| compound | space group | case | measured | method | remark | result |
|---|---|---|---|---|---|---|
| rhombohedral Sb3AsSe3 | R3m | Sn at the As position, 1 in every 4 substituted | - | DFT (PBEsol) | - | theoretical maximum gap around the Fermi energy 0.872 eV; theoretical energy separation between the highest filled and lowest empty states 0.000 eV |
| rhombohedral ordered Sn0.2Si0.8C | R3m | neutral interstitial Li atom, 30-site supercell | - | HSE06 hybrid DFT | doubtful | theoretical maximum gap around the Fermi energy 0.940 eV; total spin moment ms of the cell 1 μB |
| Mg2Zn3O5 | Cm | - | Zn0.6Mg0.4O (alloy, wurtzite, P63mc): optical gap 4.35 eV (film, 298 K, direct-gap plot, excitonic edge, barrier layer, optical transmittance) | WC | - | theoretical maximum gap around the Fermi energy 1.672 eV; theoretical energy separation between the highest filled and lowest empty states 1.672 eV |
| cubic Li3SrGaTe4 | P-43m | Ti at the Ga position, 1 in every 4 substituted | - | PBE0 | doubtful | theoretical maximum gap around the Fermi energy 2.045 eV; total spin moment ms of the cell 1 μB |
| B1 lead monosulfide | - | Te at the S position, 1 in every 16 substituted | undoped PbS (Fm-3m): band gap 0.41 eV (direct) | DFT (PBE) | - | theoretical maximum gap around the Fermi energy 0.425 eV; theoretical energy separation between the highest filled and lowest empty states 0.425 eV |
| hexagonal InNbC2 | P6_3mc | - | - | DFT (PBE) | - | theoretical maximum gap around the Fermi energy 0.398 eV; theoretical energy separation between the highest filled and lowest empty states 0.398 eV |
| Bi2S3 (bismuth sulphide) | - | 2D sheet | - | DFT-LDA | - | theoretical maximum gap around the Fermi energy 1.007 eV; theoretical energy separation between the highest filled and lowest empty states 1.007 eV |
| tetragonal ZrGeO4 (zirconium orthogermanate) | I4_1/a | neutral Ge vacancy, 24-site supercell | - | DFT (PBE) | doubtful | theoretical maximum gap around the Fermi energy 3.267 eV |
| ilmenite CdTiO3 | R-3 | - | CdTiO3 (R-3): band gap 3.98 eV (film, 125.07 nm, UV-Vis transmission) | B3LYP | - | theoretical maximum gap around the Fermi energy 4.937 eV; theoretical energy separation between the highest filled and lowest empty states 4.937 eV |
| orthorhombic Sb2O5 (antimonic oxide) | Cmcm | N at the O position (site 3 of 3), 1 in every 30 substituted | Sb2O5 (phase not stated): band gap 3.0 eV (anodic passive film on the metal) | PBE+D3(BJ) | doubtful | theoretical maximum gap around the Fermi energy 0.490 eV; theoretical energy separation between the highest filled and lowest empty states 0.490 eV |
| beta-bismuth tetratitanate | - | - | Bi2Ti4O11 (monoclinic, C2/c): optical gap 3.24 eV (powder, UV-Vis diffuse reflectance) | PBE0 | - | theoretical maximum gap around the Fermi energy 4.240 eV; theoretical energy separation between the highest filled and lowest empty states 4.240 eV |
| BeTeO4 | I-4 | - | - | PBEsol+D3(BJ) | - | theoretical maximum gap around the Fermi energy 2.856 eV; theoretical energy separation between the highest filled and lowest empty states 2.856 eV |
| tetragonal ordered Sn0.5Ge0.5O | P4/nmm | F at the O position (next to 4 Sn), 1 in every 16 substituted | - | DFT-LDA | - | theoretical maximum gap around the Fermi energy 0.594 eV; theoretical energy separation between the highest filled and lowest empty states 0.000 eV |
| cubic ordered Zn0.25Cd0.75Se | P-43m | neutral Se vacancy, 32-site supercell | - | r2SCAN meta-GGA | - | theoretical maximum gap around the Fermi energy 1.829 eV; theoretical energy separation between the highest filled and lowest empty states 1.829 eV |
| cubic ordered AlSb0.75As0.25 | P-43m | neutral As on the Sb site, 32-site supercell | - | HSE06@PBE | - | theoretical maximum gap around the Fermi energy 1.442 eV; theoretical energy separation between the highest filled and lowest empty states 1.442 eV |
| GeSiO4 | Cmmm | neutral Ge vacancy, under +2% of biaxial strain in the (001) plane ({001} on the underlying tetragonal axes), 24-atom cell | - | rSCAN | - | theoretical maximum gap around the Fermi energy 3.161 eV; theoretical energy separation between the highest filled and lowest empty states 0.000 eV |